crystal, space group, system, theory, remark, highest zone-center phonon [cm-1], lab value
urea phase IV (CH4N2O), -, P = 2 GPa, rVV10, without LO-TO splitting, 3480, -
LaCuGa, P63/mmc, -, DFT (r2SCAN), doubtful: it relaxed to a cell whose proportions differ from the given one's by over 8%; without LO-TO splitting, 191, -
monoclinic ordered Ge0.75Si0.25, P21/m, (001)-plane biaxial strain: -2%, DFT (PBEsol), without LO-TO splitting, 482, -
C10H18Br2N4S2Sn, P-1, at 2 GPa, r2SCAN+D3(BJ), without LO-TO splitting, 3423, -
RbAgSiF6, P312, -, DFT (PBEsol), without LO-TO splitting, 694, -
orthorhombic VMnCoNi, Pmmm, -, DFT (PBEsol), doubtful; without LO-TO splitting, 300, -
orthorhombic MnVO4, Pmc21, -, CHGNet 0.3.0 (machine-learned potential), without LO-TO splitting, 583, -
tetragonal Ta2Pt, I4/mmm, -, PET-OMat-S (machine-learned potential), without LO-TO splitting, 171, -
tetragonal carbon disulfide, P42/mnm, P = 3 GPa, HSE06+D3, without LO-TO splitting, 1551, CS2 (Cmce) at ambient pressure: highest zone-centre phonon 1530 cm⁻¹ (ATR infrared)
VMoRh10, Imm2, -, SevenNet-0 (machine-learned potential), without LO-TO splitting, 209, -
Co6PtGe4, P3m1, -, DFT (r2SCAN), doubtful; without LO-TO splitting, 309, -
hcp copper, -, "(0001) biaxial strain, ε∥ = +4.5%, ε⊥ = 0", GFN1-xTB (tight binding), without LO-TO splitting, 123, -
tetragonal Ta2Ir2Zn, P4/mbm, -, MACE-MPA-0 (machine-learned potential), without LO-TO splitting, 171, -
V5Pd, C2/m, -, MEAM (force field), doubtful: it relaxed to a cell whose proportions differ from the given one's by over 8%; without LO-TO splitting, 261, -
trigonal LiIrS2, P-3m1, -, HISS, without LO-TO splitting, 356, -
monoclinic C18H10Cl2P2O4, P21/c, -, rVV10, without LO-TO splitting, 3246, -